Simulation summary

DFT-PBE gives orthorhombic Zn₅Ni₄Rh₄C₄ (space group Cmmm) an a-axis lattice constant of 8.280 angstrom, a b-axis lattice constant of 17.16 angstrom and a cell length c of 2.727 angstrom.
DFT (LDA) gives cubic calcium titanate (space group Pm3̄m) (at 1.5 GPa) a computed minimum direct band gap of 2.241 eV. Experimentally, CaTiO3 (orthorhombic perovskite, Pnma) at ambient pressure has a smallest direct gap of 3.5 eV (Gamma-Gamma, approximate).
revPBE gives tetragonal PdIrFe₂ (space group P4/mmm) (+1.6% biaxial strain in the (001) plane, other dimensions held) (remark: doubtful: the average over energy may be far from the value at the Fermi level itself, and can even change the other way) a N(E) within ~0.4 eV of E_F of 0.767 states/eV per atom.
LAK gives rhombohedral TaTiSi₂ (space group R3̄m) a formation energy per atom of -0.20 eV/atom.
DFT-PBE predicts that cubic FeEr₄Li (space group F4̄3m) has an average volume per atom of 24.8 Å³/atom.
DFT (LDA) gives orthorhombic GaInSb₂ (space group C222) (+4.5% shear strain between [010] and [100]) a N(E) within ~0.4 eV of E_F of 0.407 states/eV per atom.
PET-OMat-S (machine-learned potential) predicts that orthorhombic NbTaC₂ (space group Pmma) has a bulk modulus K of 228 GPa.
DFT (LDA) gives orthorhombic MoTiSe₄ (space group Pmma) a N(E) within ~0.4 eV of E_F of 0.619 states/eV per atom.
DFT-PBE gives cubic SrTiO3 (space group Pm-3m) (+1% biaxial strain in the (001) plane) (remark: without LO-TO splitting) a highest Γ-point phonon frequency of 508 cm^-1. In experiments on unstrained SrTiO3 (cubic perovskite, Pm-3m), the highest zone-centre phonon is 546 cm⁻¹ (earlier experimental reports).
DFT-PBE gives trigonal AlInP₂ (space group P3m1) (+1% biaxial strain in the (0001) plane, other dimensions held) (remark: doubtful) a static dielectric constant of 12.2.
DFT (LDA) predicts that tetragonal SiGe (space group I4̄m2) has an average volume per atom of 16.3 Å³/atom.
DFT (r2SCAN) gives rhombohedral Cd₃Mg₂Te₅ (space group R3m) (+2% uniaxial strain along [0001], other dimensions held) an electron effective mass m* of 0.13 mₑ.
DFT-PBEsol gives B1 lanthanum arsenide an average volume per atom of 28.4 Å³/atom. In the lab, it shows a volume of 28.72 Å³/atom (diffraction).
DFT (LDA) gives orthorhombic selenium (Se) (space group Pbam) a N(E) within ~0.2 eV of E_F of 0.490 states/eV per atom, a modulus of rigidity (Hill average) of 19.30 GPa and a Hill-averaged Young's modulus of 52.63 GPa. In experiments on Se (amorphous), the Young's modulus is 10.21 GPa (derived from measured elastic constants). In experiments on Se (hexagonal, P3121), the shear modulus is 9.2 GPa (300 K, Voigt-Reuss-Hill average of measured single-crystal constants).
PBE+U predicts that trigonal ZnMnOTe (space group P3m1) has a computed E_g of 0.00 eV.
DFT-PBEsol gives trigonal GaCuOSe (space group P3m1) (remark: without LO-TO splitting) a highest Γ-point phonon frequency of 343 cm^-1.
PET-MAD-S 1.6 (machine-learned potential) gives orthorhombic NiPbBaO₃ (space group Imm2) (at 2.5 GPa) an average volume per atom of 15.3 Å³/atom.
rev-vdW-DF2 gives hexagonal NbFeS₄ (space group P6̄m2) (+1.5% biaxial strain in the (0001) plane) an average volume per atom of 18.0 Å³/atom.
DFT (r2SCAN) gives hexagonal InAu₂ (space group P6₃/mmc) (at 10 GPa) a N(E) within ~0.2 eV of E_F of 0.213 states/eV per atom.
RPBE predicts that cubic Laves phase Mn₂Zr (remark: doubtful: it includes the strain energy of another functional's geometry) has a formation energy per atom of -0.17 eV/atom. In experiments on Mn2Zr (P63/mmc), the formation enthalpy is -74.1 kJ/mol (powder, high-temperature direct synthesis calorimetry).
DFT (r2SCAN) predicts that tetragonal MoNbC₂ (space group P4/mmm) has an elastic stiffness c13 of 153.0 GPa, an elastic stiffness c33 of 668.4 GPa, an elastic stiffness c44 of 167.8 GPa, a ν_VRH of 0.250, a polycrystalline longitudinal sound velocity of 8.484 km/s and a polycrystalline shear wave velocity of 4.897 km/s.
HSE06@PBE gives monoclinic Zn₅MgTe₆ (space group Cm) a computed E_g of 1.96 eV.
DFT (r2SCAN) predicts that orthorhombic NiK₂As₂O₇ (space group P2₁2₁2) has a total magnetic moment per atom of 0.17 μ_B/atom.
DFT-PBE predicts that orthorhombic Mo₂TiReTe₈ (space group Pmm2) has a total magnetic moment per atom of 0.01 μ_B/atom.